DFT results

Crystal & Symmetry & System & experiment & Method & Remark & Result \\
\hline
In3AlN3P & P3m1 & - & - & PET-OMAD-S (machine-learned potential) & - & average volume per atom 16.2 A^3/atom \\
Pd2CuIn & P4/mmm & - & - & PBEsol & - & elastic constant C$_{13}$ 137.7 GPa; elastic constant C$_{33}$ 213.2 GPa; elastic constant C$_{44}$ 86.98 GPa; Hill-averaged Poisson ratio 0.327; polycrystalline longitudinal sound velocity 4.769 km/s; S-wave velocity of the polycrystalline material 2.421 km/s \\
thortveitite-type magnesium pyroarsenate & - & - & - & DD-r2SCANH & - & computed band gap E$_g$ 7.20 eV \\
GaVO$_3$ & P6$_3$/mmc & - & - & r²SCAN & - & cell length a 3.175 Å; c 11.90 Å; ρ 5.390 g/cc; average distance from each atom to its closest neighbor 1.952 Å \\
1T-platinum disulfide & - & - & volume = 18.26 Å³/atom (diffraction) & rVV10 & - & average volume per atom 19.0 A^3/atom \\
ZnFe$_2$Mn & P4/mmm & - & - & PBEsol & - & mean density of states in a window of roughly ±0.4 eV centred on E$_F$ 1.352 states/eV per atom; spin polarization near E$_F$ -17.49 %; maximum spin magnetic moment on a single atom 2.244 μ_B \\
Ga3AlBSb5 & R3m & - & - & PET-OMat-S (machine-learned potential) & - & average volume per atom 27.7 A^3/atom \\
AlIn$_4$P$_2$Sb$_3$ & Imm2 & in the In$_4$AlAs$_2$Sb$_3$ lattice & - & r²SCAN & - & G$_{Hill}$ 27.29 GPa; isotropic Young's modulus in the Voigt–Reuss–Hill (VRH) scheme 68.11 GPa; Hill-averaged Poisson ratio 0.248; polycrystalline longitudinal sound velocity 4.090 km/s; S-wave velocity of the polycrystalline material 2.368 km/s \\
Co3PdNi2 & P3m1 & - & - & r²SCAN & doubtful: it includes the strain energy of another functional's geometry & heat of formation 0.07 eV/atom \\
V$_2$Hf$_3$C$_2$N$_3$ & R3m & - & - & MACE-MPA-0 (machine-learned potential) & - & G$_{Hill}$ 149.0 GPa; isotropic Young's modulus in the Voigt–Reuss–Hill (VRH) scheme 376.3 GPa; elastic constant C$_{11}$ 466.5 GPa; elastic constant C$_{12}$ 163.9 GPa; elastic constant C$_{13}$ 163.1 GPa; elastic constant C$_{33}$ 468.7 GPa \\
SnGaCuSe$_4$ & I-4 & - & - & r²SCAN & - & heat of formation -0.51 eV/atom \\
Al$_5$Pt$_2$Ir$_3$ & P4/mmm & +2% equibiaxial strain in (001), other strain components zero & - & PBEsol & - & mean density of states in a window of roughly ±0.2 eV centred on E$_F$ 0.267 states/eV per atom; E(ε) − E(0) 15.94 meV/atom; average in-plane stress (tensile positive) 9.014 GPa \\